(110) ordered In0.5Ga0.5Se surface (space group P4/mmm), 8.6 Å slab | PET-MAD-S 1.6 (machine-learned potential) | surface energy: 0.3 J m⁻²
AlGaInP3 (space group Imm2) | PBE+D3(BJ) | hole conductivity effective mass (directional harmonic mean): 0.243 m0
Si2GeSn (space group P3m1), neutral Sn-on-Si antisite (next to 3 Ge and 1 Si), 32-atom cell | r²SCAN | mean radial shift ⟨Δr⟩ of the defect's first neighbours (negative if inward): 0.144 Å | largest displacement of a host atom: 0.158 Å
Ge2LaNi2 (space group I4/mmm) | GGA-PBE | near-Fermi-level density of states (DOS, window half-width ≈ 0.2 eV): 0.783 states/eV per atom
3R-tungsten(IV) sulfide (space group R3m), nanosheet, 2 layers thick | DFT-LDA (remark: doubtful) | electron affinity: 4.1 eV
SiGe2S6 (space group C2) | GGA-PBEsol | m_e*: 0.52 m0
MnCoP (space group Pnma), (010) surface, 6.8 Å film | PET-OMat-S (machine-learned potential) | surface energy: 2.1 J m⁻²
ZnSnF6 (zinc hexafluorostannate) (space group Pm), Pb dopant on a Sn site, substitution level 1/4 | WC (remark: doubtful: it includes the strain energy of another functional's geometry) | substitutional energy: 2.6 eV
(100) CoPd surface (space group Pmmn), 9.2 Å slab | r²SCAN | net magnetic moment μ: 1.2 Bohr magnetons per atom
CdMgTe2 (space group P3m1), Br substituting for Te (next to 1 Cd and 3 Mg), 1 in 18 | GGA-PBE | substitutional energy: 0.5 eV
litharge (plumbous oxide), nanosheet, 3 layers thick | DFT-LDA | ionization potential: 4.5 eV
ordered Cd0.5Hg0.5ZnPBr0.5Cl0.5 (space group Cm) | GGA-PBEsol | mixing energy relative to CdHgZn2P2Br2 and CdHgZn2P2Cl2 in the Pmm2 structure: 1.288 meV per atom
PdNiGeSi (space group Pmn21), (100) surface, 7.0 Å film | GGA-PBE | surface energy: 1.3 J m⁻²
MnIn2O4 (space group I41/amd), F substituting for O, 1 in 16 | r²SCAN | lattice parameter a: 6.431 Å | c lattice constant: 9.086 Å | average distance from the dopant site to its 4 nearest neighbors: 2.339 Å | relative change in volume per atom: 1.998 %
C15 TaV2 (space group Fd-3m), neutral Ta vacancy, 24-atom cell, V-rich | MACE-MPA-0 (machine-learned potential) | E_form: 4.5 eV
GeN4Si2 (space group Imma), C dopant on a N site (next to 1 Ge and 3 Si), 6.25% C doping | rSCAN | calculated widest band gap in the vicinity of the Fermi level: 1.430 eV | calculated gap between the highest occupied and lowest unoccupied levels: 0.000 eV
Si3H (space group P-3m1), sheet, 1 layer | HSE06@PBE | electron affinity: 3.5 eV
(11-20) Ge3Si2Sn surface (space group P3m1), 4.1 Å layer with hydrogen surface passivation | GGA-PBEsol | electron affinity: 3.0 eV
ordered Ga0.5Al0.5Bi (space group P1), Sb dopant on a Bi site (site 6 of 6), substitution level 1/12 | GGA-PBE | lattice parameter a: 4.537 Å | unit-cell edge length b: 7.455 Å | c lattice constant: 11.98 Å | average distance from the dopant site to its 4 nearest neighbors: 2.724 Å | relative change in volume per atom: -0.877 %
(001) trirutile-type magnesium ditantalate surface, 13.9 Å slab | GGA-PBE | electron affinity: 4.7 eV
(001) InN2Y surface (space group I4_1/amd), 7.0 Å slab | rVV10 | WF: 4.2 eV
Ta2O5 (space group Cmmm) | GGA-PBEsol | atomic volume: 14 Å³/atom; vs expt.: Ta2O5 (Pmmm): volume 12.73 Å³/atom (diffraction)
Mg3CTe (space group Pm-3m), neutral C vacancy, 35-atom cell, from the pure elements | PET-OMAD-S (machine-learned potential) | E_form: 0.7 eV
PbGeO3 (space group C2/m) | GGA-PBEsol | hole conductivity effective mass (directional harmonic mean): 0.594 m0 | G_Hill: 18.81 GPa | E_Hill: 52.21 GPa | polycrystalline Poisson's ratio ν (Hill average): 0.388 | polycrystalline P-wave velocity: 3.606 km s⁻¹